Computed values

[MS-PBEl] orthorhombic B4 Mo1 Nb1 W2 [Amm2]: volume per atom = 10.6 Å³ per atom
[r2SCAN meta-GGA] Ti2AlN MAX phase: volume per atom = 13.1 Å³ per atom
[rVV10] trigonal Nb1 Pt2 S1 Se5 [P3m1]: computed band gap = 0.00 eV
[GFN1-xTB (tight binding)] monoclinic ordered Sn0.125Si0.875 [Cm], (001) plane strained biaxially by -0.8%: E(ε) − E(0) = 1.306 meV/atom, ⟨σ∥⟩ (tension positive) = -1.145 GPa
[r2SCAN meta-GGA] CdIn4Sb4S [R3m] (remark: without LO-TO splitting): ω_max(Γ) = 293 cm⁻¹
[DFT (PBEsol)] tetragonal Al2 S1 Si1 [I-42d], under uniaxial strain of +2% in the [100] direction: volume per atom = 21.7 Å³ per atom
[r2SCAN+D3(BJ)] trigonal Cd2 Mg1 S3 [P-3m1]: softest optical mode frequency at q = 0 (negative if unstable) = 80.94 cm⁻¹, mean high-frequency relative permittivity = 6.651, zero-frequency electronic refractive index (directional average) = 2.579, extraordinary minus ordinary refractive index = -0.008
[HSE06 hybrid DFT] NaH2I [Pmmn]: computed band gap = 5.01 eV
[DFT (PBEsol)] orthorhombic ordered Hg0.25Zn0.75Te [Amm2]: softest optical mode frequency at q = 0 (negative if unstable) = 22.25 cm⁻¹, lattice thermal conductivity (κxx + κyy + κzz)/3 at room temperature = 3.364 W/mK, Tr(κL)/3 at room temperature with zero isotopic mass variance = 3.418 W/mK
[r2SCAN+D3(BJ)] hexagonal Ag1 Cu1 Ga2 O4 [P-6m2], P = 1.5 GPa: volume per atom = 11.4 Å³ per atom
[HSE06 hybrid DFT] tetragonal C1 Mg1 Ni1 Rh2 [P4/mmm], (110) plane strained biaxially by -1.6%: softest optical mode frequency at q = 0 (negative if unstable) = 109.7 cm⁻¹
[DFT (PBEsol)] LaRh2PtB [P4/mmm], on the lattice of YRh2PtB: computed band gap = 0.00 eV
[PET-MAD-S 1.6+D3(BJ) (machine-learned potential)] Ga4P3Sb [Amm2], on the lattice of In4P3Sb: softest optical mode frequency at q = 0 (negative if unstable) = 66.95 cm⁻¹
[SCAN0] orthorhombic Al1 As4 Ga5 Sb2 [Pmm2]: computed minimum direct band gap = 1.542 eV
[PBE0] B4P2AsSb [P-4m2], -3% uniaxial strain along [001]: computed band gap = 1.93 eV
[r2SCAN meta-GGA] tetragonal Br1 I1 K4 O1 [I4mm]: volume per atom = 33.0 Å³ per atom
[r2SCAN meta-GGA] cubic In5 Mg3 Pt4 [P-43m]: enthalpy of formation = -0.66 eV/atom
[r2SCAN meta-GGA] trigonal In2 Sb2 Yb1 [P-3m1] (remark: doubtful): enthalpy of formation = -0.39 eV/atom
[r2SCAN meta-GGA] cubic Cu1 Ga4 In1 O8 [F-43m]: volume per atom = 10.9 Å³ per atom
[DFT (PBEsol)] triclinic Mo8 Nb1 W1 [P-1]: volume per atom = 15.6 Å³ per atom
[DFT (PBEsol)] trigonal Al3 Ni1 Pt1 Rh1 [P3m1], (0001) plane strained biaxially by -3%: volume per atom = 12.7 Å³ per atom
[r2SCAN meta-GGA] orthorhombic Mo1 N4 Zn3 [Pmn2_1] (remark: without LO-TO splitting): ω_max(Γ) = 848 cm⁻¹
[r2SCAN meta-GGA] cubic F6 He2 Mg1 Ti1 [Fm-3m]: volume per atom = 11.5 Å³ per atom
[WC] trigonal Al2 Fe3 Sn1 [P-3m1]: net magnetic moment μ = 0.18 μ_B/atom
[HSE06 hybrid DFT] tetragonal Ba4 Cl1 Sb1 Te2 [I4/mmm]: mass per unit volume = 4.705 g cm⁻³, mean distance to the closest neighbouring atom = 3.449 Å, lattice parameter a = 6.956 Å, length of lattice vector c = 14.03 Å, mean distance between the barium site and the 6 closest atoms = 3.488 Å
[DFT (PBEsol)] monoclinic Co2 Ge2 In1 [C2/m]: electronic density of states near the Fermi level (within about 0.4 eV) = 0.461 states/eV per atom, highest Gamma-point phonon wavenumber of the calculated cell = 322.5 cm⁻¹
[MACE-MPA-0 (machine-learned potential)] Ag3Bi [Pmmn]: softest optical mode frequency at q = 0 (negative if unstable) = 34.46 cm⁻¹
[SevenNet-0 (machine-learned potential)] rhombohedral Bi1 Na1 O6 Sc2 [R3]: enthalpy of formation = -2.34 eV/atom
[PET-OMat-S (machine-learned potential)] rhombohedral ordered In0.75Ga0.25P0.75Sb0.25 [R3m], under uniaxial strain of +1.5% in the [1-100] direction: softest optical mode frequency at q = 0 (negative if unstable) = 37.91 cm⁻¹
[DFT (PBEsol)] orthorhombic Al1 Ga5 P4 Sb2 [Pmm2]: longitudinal acoustic velocity (polycrystalline average) = 5.325 km/s, transverse wave speed cT in a polycrystalline solid = 3.069 km/s, θD from the mean sound velocity = 358.3 K
[MS-PBEl] chalcopyrite CuBSe2 [I-42d], +3% uniaxial strain along [110]: E(ε) − E(0) = 5.366 meV/atom, uniaxial stress (tension positive) = 3.706 GPa
[r2SCAN+SOC] hexagonal strontium disilicide (SrSi2) [P6_3/mmc]: computed band gap = 0.00 eV; vs lab value: SrSi2 (P4332): band gap 0.04 eV (polycrystal, electrical transport)